When Mg2SnO3 (P2/m) is calculated with r²SCAN, the median energy of the optical transitions is 2.568 eV.

We ran r²SCAN on Mn1 Ru4 Sn3 (I4/mmm, No. 139) and found that its longitudinal speed of sound in a polycrystal is 5.484 km/s, its transverse speed of sound in a polycrystal is 2.997 km/s and its elastic Debye temperature is 397.1 K.

We ran r²SCAN on ordered Zn0.75Hg0.25S0.25Se0.75 (Pm, No. 6) and found that its theoretical smallest direct gap is 1.001 eV.

We ran rVV10 on C6H6IP (P21/m) (-0.8% uniaxial strain along [010]) and found that its mean electron effective mass is 1.18 m_e.

When F6 Ir1 Na2 (P-31m, No. 162) (under biaxial strain of -0.5% in the (0001) plane) is calculated with r²SCAN+rVV10, the net magnetic moment is 0.11 μB/atom.

We ran BEEF-vdW on ScTiRuIn (P4mm) (remark: without LO-TO splitting) and found that its highest zone-center phonon frequency is 284 cm-1.

We ran GGA-PBEsol on Al1 Nb2 Rh2 Sb1 (I-42d, No. 122) and found that its formation energy is -0.53 eV/atom.

We ran r²SCAN on Hg1 I2 Mn1 (C2/m, No. 12) and found that its net magnetic moment is 0.00 μB/atom.

We ran DFT-LDA on Co5 Nb4 Ni3 (Pm, No. 6) and found that its density of states within about 0.4 eV of the Fermi level is 1.447 states/eV per atom.

We ran optPBE-vdW on Fe5Ni4Si3 (Imm2) and found that its net magnetic moment is 1.02 μB/atom.

When Ag1 Au1 Pd2 Sn4 (P-3m1, No. 164) (+1.5% [0001] uniaxial strain, lateral dimensions fixed) is calculated with DFT-LDA, the density of states within about 0.2 eV of the Fermi level is 0.373 states/eV per atom.

We ran PET-OMAD-S (machine-learned potential) on Ge2 Se3 Sr1 (Immm, No. 71) and found that its formation energy is -0.79 eV/atom.

We ran DFT-LDA on Fe3 Ge1 Zn2 (R-3m, No. 166) (up-up-down magnetic order) and found that its density of states within about 0.2 eV of the Fermi level is 1.372 states/eV per atom, its spin polarisation near the Fermi level is -20.87 %, its largest spin moment on one atom is 1.492 μB and its energy relative to the parallel start is 185.9 meV per Fe atom.

We ran EAM (force field) on Co9 Ta2 W1 (R3m, No. 160) and found that its shear modulus (Hill average) is 47.89 GPa, its Young's modulus (Hill average) is 133.6 GPa, its elastic constant C11 is 285.3 GPa, its elastic constant C12 is 225.7 GPa, its elastic constant C13 is 139.0 GPa and its elastic constant C33 is 336.0 GPa.

We ran rev-vdW-DF2 on Al2 Se4 Zn1 (R-3m, No. 166) and found that its volume is 23.7 Å³/atom. When Al2 Se4 Zn1 (I-4) is measured, the volume is 23.58 Å³/atom (diffraction).

We ran AM05 on Al5 Co1 Ni1 Ta1 (Pmm2, No. 25) and found that its density of states within about 0.2 eV of the Fermi level is 0.467 states/eV per atom.